Simulation summary

| formula | space group | case | functional | remark | result | lab value |
|---|---|---|---|---|---|---|
| titanium ruthenium oxide (TiRuO4) | Pmn21, No. 31 | - | PBEsol | - | magnetic moment per atom 0.01 μ_B/atom | - |
| inverse spinel magnesium orthostannate | Imma, No. 74 | - | HSE06@PBE | - | calculated band gap E_g 4.16 eV | - |
| WS2 | - | sheet | HSE06 | - | IP 6.08 eV | - |
| NaLiTaNbO6 | R3, No. 146 | (0001)-plane biaxial strain: -0.75% | PBEsol | - | strain perpendicular to the (0001) plane 0.470 % | - |
| ScLuO3 | P3m1 | - | r2SCAN | - | m_e* 0.99 m₀ | - |
| titanium molybdenum nitride (TiMoN2) | R-3m, No. 166 | - | MACE-MPA-0 (machine-learned potential) | without LO-TO splitting | highest optical phonon frequency at Γ 454 1/cm | - |
| ruthenium zirconium molybdenum nitride (RuZrMo4N6) | P3m1, No. 156 | +2% axial strain along [1-100] at fixed cross-section | PBEsol | - | calculated band gap E_g 0.00 eV | - |
| cesium platinum oxide (Cs3PtO2) | P42/mnm, No. 136 | - | LAK | doubtful | density of states within about 0.4 eV of the Fermi energy 0.740 states/eV per atom | - |
| HfZrTiN3 | C2/c | - | PBEsol | - | density of states within about 0.4 eV of the Fermi energy 0.376 states/eV per atom; configurational energy (Imm2 ordering taken as zero) -0.756 meV per atom | - |
| BVC2 | P63mc, No. 186 | - | PBEsol | without LO-TO splitting | highest optical phonon frequency at Γ 783 1/cm | - |
| zirconium nickel silicide (ZrNiSi2) | Pmn21, No. 31 | (001)-plane biaxial strain: +1% | LDA | - | density of states within about 0.2 eV of the Fermi energy 0.277 states/eV per atom | - |
| SrCuOSe | Cmcm, No. 63 | - | MACE-MPA-0 (machine-learned potential) | - | bulk elastic modulus 53 GPa | - |
| Li4CuMnO4 | P2/m | - | PBE | - | calculated band gap E_g 0.00 eV | - |
| ZrGe2SiO8 | P3, No. 143 | - | HSE06@PBE | - | calculated lowest direct bandgap 5.446 eV | - |
| Ag2TaSbO6 | R-3, No. 148 | - | PBE | without LO-TO splitting | highest optical phonon frequency at Γ 819 1/cm | - |
| magnesium tin oxide (Mg2SnO3) | Immm, No. 71 | lattice parameters set to Mg2ZnO3 values | PBE | - | mean NN distance 2.006 Å; ⟨d_NN⟩ (Sn site, 6-fold coordination) 2.292 Å | - |
| yttrium scandium aluminum nitride (YScAl2N4) | P2/m, No. 10 | -1.5% equibiaxial strain in (001), other strain components zero | SevenNet-0 (machine-learned potential) | - | lowest q = 0 optical phonon frequency ν_opt (minus sign if imaginary) 119.0 1/cm | - |
| magnesium telluride (MgTe) | P6422, No. 181 | - | PBE+D3 | - | average volume per atom 30.1 Å³ per atom | MgTe (P63mc): volume = 32.42 Å³/atom (diffraction) |
| YCo5 intermetallic | P6/mmm, No. 191 | - | PBEsol | - | average volume per atom 13.1 Å³ per atom | volume = 14.02 Å³/atom (diffraction) |
| Al2CS | R3m, No. 160 | - | PET-MAD-S 1.6 (machine-learned potential) | without LO-TO splitting | highest optical phonon frequency at Γ 743 1/cm | - |
| FeCoPdNi intermetallic | Pmmm, No. 47 | - | PBEsol | - | average volume per atom 11.8 Å³ per atom | - |
| NbTaC2 | P4/mmm | - | r2SCAN | - | ΔH_f -0.71 eV atom⁻¹ | - |
| Si7C4Ge3 | Cm, No. 8 | - | r2SCAN | - | density of states within about 0.4 eV of the Fermi energy 0.107 states/eV per atom | - |
| CsRbGeBr3I3 | C2, No. 5 | - | PET-OMAD-S (machine-learned potential) | - | average volume per atom 36.2 Å³ per atom | - |